Formula & Space group & Case & Method & Remark & Average volume per atom [Å3/atom] & experimental value \\
\hline
CoNiSi$_4$ & P4/mmm & at 6 GPa & GFN1-xTB (tight binding) & - & 13.6 & - \\
NbSi$_4$Ti & Amm2 & +3% uniaxial strain along [001] & PET-OMat-S (machine-learned potential) & - & 15.0 & - \\
AsGaInN & R3m & -2% biaxial strain in the (11-20) plane & LDA & - & 18.2 & - \\
MoZrSe4 & P-6m2 & -1% biaxial strain in the (0001) plane & rev-vdW-DF2 & - & 22.4 & - \\
magnesium selenide & R3m & - & r2SCAN+D4 & - & 26.0 & - \\
rock salt calcium selenide & - & - & PBEsol+D3(BJ) & - & 24.5 & - \\
N$_5$Sc$_4$Y & R-3m & - & PET-OMAD-S (machine-learned potential) & - & 11.8 & - \\
MoSSe & P-6m2 & - & PBE+D3(BJ) & - & 18.4 & - \\
C$_4$Ir$_4$SrY & F222 & at 8 GPa & PET-MAD-S 1.6 (machine-learned potential) & - & 13.7 & - \\
Ti5NbN6 & P-3m1 & - & SevenNet-0 (machine-learned potential) & - & 9.9 & - \\
PtPb4 & P4/nbm & - & EAM (force field) & doubtful: it relaxed to a cell whose proportions differ from the given one's by over 8% & 29.1 & volume 26.55 Å³/atom (diffraction) \\
N$_8$Ti$_7$Zr & P2/m & +2.4% uniaxial strain along [001] & MACE-MPA-0 (machine-learned potential) & - & 10.0 & - \\